We ran r²SCAN, from the optical spectrum on B1 Ni2 (space group I4/mcm, no. 140) and found that its Drude plasma frequency is 5.07 eV.
When Li1 Na3 O8 W2 (space group P1, no. 1) (gap: G0W0) is calculated with the Bethe-Salpeter equation (on r²SCAN's bands), the E_b^BSE (lowest singlet exciton) is 1.958 eV, the first bright exciton energy above S_1 is 346 meV, the energy difference ΔE between the first non-dark singlet state and the lowest singlet state is 180 meV, the total oscillator strength f_tot of the first bright exciton is 0.13 per nm³, the oscillator strength f of the lowest-energy bright exciton, maximized over light polarization is 0.4 per nm³ and the exciton singlet–triplet splitting is 414.5 meV.
When PbHfS3 (space group Pnma) is calculated with r²SCAN+rVV10, the cell volume per atom is 23.5 Å³/atom. Experimentally, it has a volume of 23.40 Å³/atom (diffraction).
We ran an optimally tuned hybrid (PBE-based, with a spin-orbit correction) on Ag1 C2 O6 Rh1 (space group R3̄, no. 148) and found that its theoretical direct–fundamental bandgap difference (optimally tuned hybrid functional) is 0.06 eV.